First-principles data

[PBE+D3(BJ)] BiSbS3, 2D sheet: effective mass of electrons = 0.16 m₀
[DFT (r2SCAN)] Sc4InN5(110) surface (I4/mmm, no. 139), slab thickness = 9.1 Å: E_vac − E_CBM = 2.70 eV
[DFT (PBEsol)] InGaAsP (I212121): calculated band-gap energy = 0.38 eV
[DFT (PBE)] MgCdZn2Te4 (P-4m2, no. 115), neutral missing Mg atom, supercell size: 32 atoms: calculated largest energy gap near the Fermi level = 1.067 eV, calculated ε(lowest unoccupied) − ε(highest occupied) = 0.000 eV
[DFT (r2SCAN)] Pt6GeGa2 (P-6): D(E) averaged from about 0.4 eV below to about 0.4 eV above EF = 0.401 states/eV per atom
[DFT (PBEsol)] MgGeO3 (R32, no. 155): effective mass of electrons = 0.31 m₀
[DFT (PBEsol)] Ag2Cu2ZnCd (Imm2, no. 44): cell volume per atom = 15.8 Å3/atom
[DFT (r2SCAN)] MnCoAlSi (F-43m, no. 216): calculated band-gap energy = 0.00 eV
[DFT (r2SCAN)] Nb4Ta2C3(100) surface (C2/m, no. 12), slab thickness = 8.1 Å: surface energy γ = 3.74 J/m2
[DFT (r2SCAN)] Hf2N2O(100) surface (C2/m, no. 12), slab thickness = 11.1 Å: valence band maximum below the vacuum level = 4.90 eV
[hybrid DFT (HSE06)] cubic HgTe(110) surface (F-43m, no. 216), slab thickness = 6.9 Å: calculated minimum direct band gap = 1.373 eV; vs observed: bulk HgTe (F-43m): band gap 0 eV (a semimetal, at an unstated temperature)
[DFT (PBE)] MoFeP(010) surface (Pnma, no. 62), slab thickness = 7.3 Å (remark: doubtful: it includes the strain energy of another functional's geometry): surface energy γ = 2.80 J/m2
[PBE+D3(BJ)] Ge3Si3N8 (P31c, no. 159), Sb at the Si position, 1 of 6 replaced: M_tot per cell = 1 Bohr magnetons, highest spin moment of any atom = 0.429 Bohr magnetons
[MACE-MPA-0 (machine-learned potential)] LiSbTi2S6 (R3, no. 146), neutral S self-interstitial, 30-atom supercell, elemental reference states: formation energy E_f = 0.70 eV
[PBE+D4] In2Ga2Se3Te (P3m1, no. 156), Bi at the Te position, 1 of 4 replaced (remark: doubtful: the moment doesn't fit the electron count, so bands are partly filled on this k-mesh): M_tot per cell = 0.666 Bohr magnetons, highest spin moment of any atom = 0.359 Bohr magnetons
[DFT (LDA)] WO3 (Pm-3m, no. 221), neutral interstitial H, in the tungsten-rich limit, using a cell of 32 atoms (remark: doubtful: it includes the strain energy of another functional's geometry): formation energy E_f = 2.25 eV